{"compound": "I3LiNiO9", "space_group": "P-1, triclinic", "method": "PBE+U", "volume per atom [Å3/atom]": 15.2}
{"compound": "Pb3ZrTi2O9", "space_group": "Pmm2", "method": "r2SCAN+rVV10", "volume per atom [Å3/atom]": 13.3}
{"compound": "TaW2", "space_group": "I4/mmm", "method": "DFT-PBE", "volume per atom [Å3/atom]": 16.6}
{"compound": "BGa2N4Y", "space_group": "Pm, monoclinic", "method": "DFT-PBE", "volume per atom [Å3/atom]": 11.5}
{"compound": "Cs2F2GaH4Li", "space_group": "C2/m, monoclinic", "system": "uniaxial strain ε = -1% along [001]", "method": "PET-MAD-S 1.6 (machine-learned potential)", "volume per atom [Å3/atom]": 16.6}
{"compound": "fcc Fe", "method": "DFT (LDA)", "remark": "not the ground state; doubtful", "volume per atom [Å3/atom]": 9.6, "observed": "volume 11.58 Å³/atom (diffraction)"}
{"compound": "Pb2ZrHfO6", "space_group": "P4/mmm", "method": "DFT-PBEsol", "volume per atom [Å3/atom]": 14.1}
{"compound": "rhombohedral FeLaO3", "system": "at 2 gigapascals", "method": "DFT-PBEsol", "volume per atom [Å3/atom]": 11.7, "observed": "FeLaO3 (Pnma) at ambient pressure: volume 12.11 Å³/atom (diffraction)"}
{"compound": "Ca2F3Cl", "space_group": "R3m", "method": "DFT-PBE", "volume per atom [Å3/atom]": 17.4}
{"compound": "Na3In", "space_group": "I4/mmm", "system": "at 4 GPa", "method": "DFT-PBEsol", "volume per atom [Å3/atom]": 23.9}
{"compound": "In", "space_group": "P6/mmm", "method": "PET-MAD-S 1.6 (machine-learned potential)", "volume per atom [Å3/atom]": 26.3, "observed": "In (I4/mmm): volume 26.02 Å³/atom (diffraction)"}
{"compound": "hexagonal Na3Sb", "method": "PET-OMat-S (machine-learned potential)", "volume per atom [Å3/atom]": 29.9, "observed": "volume 29.48 Å³/atom (diffraction)"}
{"compound": "MnWO4", "space_group": "P2/c", "system": "spins alternating (100) planes", "method": "PBE+U", "volume per atom [Å3/atom]": 12.0, "observed": "MnWO4 (P2/c): volume 11.53 Å³/atom (diffraction)"}
{"compound": "TiSiC2", "space_group": "P3m1", "method": "MACE-MPA-0 (machine-learned potential)", "volume per atom [Å3/atom]": 11.9}
{"compound": "γ-CMo", "space_group": "P-6m2, hexagonal", "system": "at 6 gigapascals", "method": "RPBE", "volume per atom [Å3/atom]": 10.3}
{"compound": "Na2MgSe2", "space_group": "Ibam", "system": "-1.2% uniaxial strain along [001]", "method": "DFT-PBEsol", "volume per atom [Å3/atom]": 24.9}
{"compound": "SnC2O6", "space_group": "C222", "system": "at 2.5 GPa", "method": "DFT-PBE", "volume per atom [Å3/atom]": 10.4}
{"compound": "Ag2K2SeTe", "space_group": "P4mm, tetragonal", "method": "PET-OMat-S (machine-learned potential)", "volume per atom [Å3/atom]": 29.1}
{"compound": "Ir2Mo3Pt2W", "space_group": "Pmm2, orthorhombic", "method": "DFT-PBEsol", "volume per atom [Å3/atom]": 14.7}
{"compound": "C3Nb2Ta", "space_group": "Immm, orthorhombic", "system": "uniaxial strain ε = -2.25% along [001]", "method": "PET-OMat-S (machine-learned potential)", "volume per atom [Å3/atom]": 11.3}
{"compound": "B8CoFe5Ni2", "space_group": "Pm, monoclinic", "system": "uniaxial strain ε = +1% along [100]", "method": "MACE-MPA-0 (machine-learned potential)", "volume per atom [Å3/atom]": 7.9}
{"compound": "AlB5N6", "space_group": "P-62m, hexagonal", "method": "rev-vdW-DF2", "volume per atom [Å3/atom]": 9.6}
{"compound": "AlB3Ga2N6", "space_group": "Amm2, orthorhombic", "system": "at 6 gigapascals", "method": "PBE+D3(BJ)", "volume per atom [Å3/atom]": 10.2}
{"compound": "GeS2Sb2Te2", "space_group": "R3m, rhombohedral", "system": "(0001) in-plane biaxial strain of +2%", "method": "rev-vdW-DF2", "volume per atom [Å3/atom]": 27.5}